First-principles data

With PET-OMAD-S (machine-learned potential), we obtain for hexagonal Ta2NbN3 (tantalum niobium nitride) (space group P-6m2, hexagonal) (remark: without LO-TO splitting) a maximum zone-center phonon frequency (no LO-TO splitting) of 604 cm^-1.
With PET-OMAD-S (machine-learned potential), we obtain for cristobalite-like boron phosphate (remark: without LO-TO splitting) a maximum zone-center phonon frequency (no LO-TO splitting) of 1090 cm^-1.
With DFT-PBEsol, we obtain for trigonal SrGaSnH (strontium gallium tin hydride) (space group P3m1, trigonal) (remark: without LO-TO splitting) a maximum zone-center phonon frequency (no LO-TO splitting) of 1191 cm^-1.
With DFT-PBEsol, we obtain for tetragonal In2GaPAs2 (space group I-4m2, tetragonal) (remark: without LO-TO splitting) a maximum zone-center phonon frequency (no LO-TO splitting) of 311 cm^-1.
With DFT-PBEsol, we obtain for cubic rubidium sulphide (remark: without LO-TO splitting) a maximum zone-center phonon frequency (no LO-TO splitting) of 147 cm^-1.
With PET-MAD-S 1.6 (machine-learned potential), we obtain for tetragonal LaLiSi3 (lanthanum lithium silicide) (space group I4mm, tetragonal) (remark: without LO-TO splitting) a maximum zone-center phonon frequency (no LO-TO splitting) of 476 cm^-1.
Calculations on rhombohedral potassium lanthanum sulfide (space group R-3m, rhombohedral) (biaxially strained by +3% in the (0001) plane) with DFT-PBEsol (remark: without LO-TO splitting) yield a maximum zone-center phonon frequency (no LO-TO splitting) of 226 cm^-1.
With DFT-PBEsol, we obtain for zinc-blende mercuric selenide (space group F-43m, cubic) (remark: without LO-TO splitting) a maximum zone-center phonon frequency (no LO-TO splitting) of 125 cm^-1. Measurements on it find a highest zone-centre phonon of 132 cm⁻¹ (far-infrared reflectivity).
Calculations on rock-salt lanthanum monosulfide ((001) plane strained biaxially by -2.4%, remaining dimensions unchanged) with DFT-PBEsol (remark: without LO-TO splitting) yield a maximum zone-center phonon frequency (no LO-TO splitting) of 303 cm^-1.
With DFT-PBEsol, we obtain for cubic Ta3AlC (tantalum aluminum carbide) (space group Pm-3m, cubic) (remark: without LO-TO splitting) a maximum zone-center phonon frequency (no LO-TO splitting) of 714 cm^-1.
Calculations on cubic yttrium monophosphide (space group Fm-3m, cubic) with BLYP (remark: without LO-TO splitting) yield a maximum zone-center phonon frequency (no LO-TO splitting) of 210 cm^-1.
With DFT-PBEsol, we obtain for cubic YP6 (yttrium phosphide) (space group Pm-3m, cubic) (remark: without LO-TO splitting) a maximum zone-center phonon frequency (no LO-TO splitting) of 495 cm^-1.
Calculations on pyrite iron(II) disulfide (under 5 GPa) with DFT-PBEsol (remark: without LO-TO splitting) yield a maximum zone-center phonon frequency (no LO-TO splitting) of 458 cm^-1. In the lab, FeS2 (pyrite, cubic, Pa-3) at ambient pressure shows a highest zone-centre phonon of 430 cm⁻¹ (single crystal, 300 K, micro-Raman).
Calculations on cubic AgCuAl intermetallic (space group F-43m, cubic) with DFT (LDA) (remark: without LO-TO splitting) yield a maximum zone-center phonon frequency (no LO-TO splitting) of 253 cm^-1.
With DFT-PBEsol, we obtain for half-Heusler TiPdGe (remark: without LO-TO splitting) a maximum zone-center phonon frequency (no LO-TO splitting) of 250 cm^-1.
Calculations on magnesium metagermanate ilmenite with DFT-PBEsol (remark: without LO-TO splitting) yield a maximum zone-center phonon frequency (no LO-TO splitting) of 686 cm^-1. When it is measured, the highest zone-centre phonon is 722 cm⁻¹ (powder, Raman and infrared spectroscopy).